Mg2Cd3STe4 in Cm, -2.4% [010] uniaxial strain by HSE06@PBE => calculated band gap 1.70 eV
alpha-PbO2-type SnO2 in Pbcn, +2% biaxial strain in the (010) plane, other dimensions held by LDA => calculated band gap 0.62 eV; vs lab value: SnO2 (Pbcn): band gap = 3.74 eV (film, optical transmission)
rhombohedral Al4C3, +3% biaxial strain in (0001), no Poisson relaxation by GGA-PBE => calculated band gap 1.27 eV; vs lab value: unstrained Al4C3 (R-3m): band gap = 2.3 eV (single crystal, optical absorption)
trigonal Te in P3121, -0.75% uniaxial strain along [11-20] by LDA => calculated band gap 0.00 eV; vs lab value: unstrained Te (P3121): band gap = 0.32 eV (298 K)
Mn6RuPd in P-6m2, +1.5% biaxial strain in the (0001) plane, other dimensions held by WC => calculated band gap 0.00 eV
OsSnSe in Pmn21, cell parameters taken from OsSnS by mBJ => calculated band gap 0.75 eV
Zn2STe in P63mc, P3m1 configuration, 50% heteroatomic pairs by mBJ => calculated band gap 1.57 eV; vs lab value: ZnS0.5Te0.5 (alloy): band gap = 2.36 eV
IrCoAl2 in P4/mmm, +3.6% [001] uniaxial strain by GGA-PBE => calculated band gap 0.00 eV
Al8As7Sb in Pm, +2% biaxial strain parallel to (001) by vdW-DF-C09 => calculated band gap 1.30 eV
SnSi4Ge5 in I-4m2 by GGA-PBEsol => calculated band gap 0.20 eV
La2Ru3Fe3Si4 in P2/m by revPBE+U => calculated band gap 0.00 eV
NiSc in Pm-3m, -3% biaxial strain in the (001) plane by WC => calculated band gap 0.00 eV
rock-salt YN in Fm-3m by B3PW91 => calculated band gap 1.39 eV; vs lab value: band gap = 1.5 eV
AuCu in Pm-3m by PBE+D3(BJ) => calculated band gap 0.00 eV
SnGeO4 in Cmmm by GW (G0W0 from PBE) => calculated band gap 2.15 eV
ScF3 in R-3c, cell parameters taken from InF3 by GGA-PBEsol => calculated band gap 6.46 eV
Ti7Ru3Al4 in P4mm by GGA-PBEsol => calculated band gap 0.00 eV
MgCdZn2O4 in Pm by RPBE => calculated band gap 0.93 eV
AgCuHgI4 in P222 by HSEsol => calculated band gap 1.58 eV
Ga-II in I-43d by SCAN => calculated band gap 0.00 eV; vs lab value: Ga (Cmce): band gap = 0 eV (a metal, no gap)
Ga3TeSeS, two-dimensional structure by LDA => calculated band gap 1.77 eV
Cu2InAlO4 in C2/m, +1% biaxial strain in (001), no Poisson relaxation by HSE => calculated band gap 2.23 eV
MgPbO2 in P4mm by HSE06@PBE => calculated band gap 2.66 eV
AlBN2 in P-3m1 by PBEsol+D3(BJ) => calculated band gap 2.03 eV
TiSi2O6 in C2, -2.4% biaxial strain in (001), no Poisson relaxation by AM05+U => calculated band gap 4.44 eV
CdSnNSb in P3m1 by HSEsol => calculated band gap 0.00 eV
NaAuClBr in R3m by HSE06@PBE => calculated band gap 1.07 eV
TlGaPAs in R3m by LDA => calculated band gap 0.00 eV
GaS in P63/mmc, starting from the NiAs-type structure by LDA (VWN) => calculated band gap 0.00 eV; vs lab value: GaS (β): band gap = 2.5 eV (indirect)
CdZn4O5 in Cm by vdW-DF => calculated band gap 0.73 eV
tetragonal BaTiO3 in P4mm, +0.5% uniaxial strain along [001] by GW (G0W0 from LDA) => calculated band gap 3.41 eV; vs lab value: unstrained BaTiO3 (P4mm): band gap = 3.23 eV
Fe2CoNi in P2/m by WC => calculated band gap 0.00 eV